In3B2As5 (Imm2) by DFT-r2SCAN => highest Γ-point phonon frequency of the simulation cell 586.9 cm⁻¹
Pt3TeSSe4 (P3m1) by DFT (LDA) => mean density of states in a window of roughly ±0.2 eV centred on EF 0.267 states/eV per atom
HgO2 (Pa-3), at 15 GPa by BEEF-vdW (remark: without LO-TO splitting) => highest optical phonon frequency at Γ 813 cm⁻¹
Ga2In2S3Se (R3m), +1% (0001) biaxial strain by HSE06+D3(BJ) => calculated electronic band gap 1.5 eV
InWHf2 (P4/mmm) by DFT-r2SCAN => mean density of states in a window of roughly ±0.2 eV centred on EF 0.460 states/eV per atom, average electron speed at the Fermi level 4.956 10⁵ m/s, Drude plasma energy ħω_p averaged over directions 4.053 eV, in-plane Drude plasma frequency 4.232 eV, ωp ∥ c 3.668 eV, directionally averaged resistivity–mean free path product 16.46 10⁻¹⁶ Ω m²
PtK4P2S8 (P-1) by r2SCAN+rVV10 => enthalpy of formation -1.1 eV/atom
CdSiF6 (R-3), -2% biaxial strain in the (10-10) plane by DFT-HSE06 => calculated electronic band gap 7.5 eV
IrCaCsH6 (F-43m) by DFT-r2SCAN (remark: doubtful: two programs disagree under PBEsol) => directionally averaged hole effective mass (harmonic mean) 7.129 m0
Li2MgBr4 (Cmmm) by PET-OMat-S (machine-learned potential) => mean atomic volume 24 Å3/atom
LuKSe2 (P-3m1), -1% (10-10) biaxial strain by DFT-r2SCAN => low-frequency dielectric constant 11
SnCaTe2 (P4/mmm), -4.5% (001) biaxial strain by DFT-r2SCAN => perpendicular strain ε⊥ along the (001) normal 0.965 %
AlGe2Sb (I-42d) by DFT-PBEsol => mean atomic volume 26 Å3/atom
CdSnZn2Te4 (I-4), +0.75% uniaxial strain along [001] by DFT-HSE06 => calculated electronic band gap 0.9 eV
AlGaO3 (Pmn2_1) by DFT-HSE06 => calculated minimum direct band gap 4.351 eV [expt.: AlGaO3 (alloy, R-3c): band gap 6.45 eV (film, XPS energy-loss onset)]
Pt3K2Se4 (Fmmm) by RS-DDH => calculated minimum direct band gap 2.110 eV
InCa2PN4 (Pmn2_1) by EV93 => mean high-frequency relative permittivity 5.322, mean long-wavelength refractive index 2.307
La2Cl3I3 (P-6) by DFT-PBEsol => lowest q = 0 optical phonon frequency ν_opt (minus sign if imaginary) 64.49 cm⁻¹, mean high-frequency relative permittivity 5.080, mean long-wavelength refractive index 2.254, optical anisotropy Δn (ne − no) 0.056
Hf3SrBaSe8 (Cm), in the BaSrHf3S8 lattice by DFT-PBEsol (remark: without LO-TO splitting) => highest optical phonon frequency at Γ 242 cm⁻¹
YAg3P (P4mm) by mBEEF => mean density of states in a window of roughly ±0.2 eV centred on EF 0.335 states/eV per atom
Cd4STe3 (Pmn2_1) by HISS => calculated electronic band gap 2.0 eV
AlMgSc (Imma) by optB88-vdW => mean atomic volume 20 Å3/atom
CsKS (P42/mmc) by GAM => mean atomic volume 42 Å3/atom
Pt2CoMn9 (P-3m1) by AM05 (remark: not the ground state; doubtful: it includes the strain energy of another functional's geometry) => energy of mixing ΔE_mix (reference states: Mn3Co and Mn3Pt, both in space group Pm-3m) 5.603 meV/atom
LaAgTe2 (R-3m) by PET-OMat-S+D3(BJ) (machine-learned potential) => compression modulus 48 GPa
Sn3Ge3SeSTe4 (Cm) by optPBE-vdW => directionally averaged hole effective mass (harmonic mean) 0.207 m0
AgLu3O6 (P-1) by SevenNet-l3i5 (machine-learned potential) => enthalpy of formation -2.8 eV/atom
Pt2Ti2GeSi (R3m) by DFT-PBEsol => Debye characteristic temperature from elastic data 348.7 K
InTi2 (Cmcm), (001) biaxial strain, ε∥ = -2.25%, ε⊥ = 0 by DFT-r2SCAN => mean density of states in a window of roughly ±0.2 eV centred on EF 0.797 states/eV per atom, strain-induced change in total energy 17.51 meV/atom, average of the two in-plane principal stresses (tension taken as positive) -7.229 GPa
BiTaO4 (bismuth orthotantalate) (Cmc2_1) by DFT-r2SCAN => low-frequency dielectric constant 187 [expt.: BiTaO4 (phase not stated): static permittivity 43.5 (ceramic, microwave frequency)]
HgBe3Se4 (P-43m) by DFT-PBEsol => enthalpy of formation -0.6 eV/atom
B3 magnesium selenide by DFT-r2SCAN => volumetric mass density 3.262 g/cm^3, mean nearest-neighbor separation 2.575 Å, unit-cell parameter a 5.947 Å, avg. NN distance at the Se site (4 neighbors) 2.575 Å [expt.: MgSe (phase not stated): density 4.21 g/cm³]
GaAlSeS (Pm) by BLYP+D3(BJ) (remark: doubtful) => effective mass of electrons 0.44 m0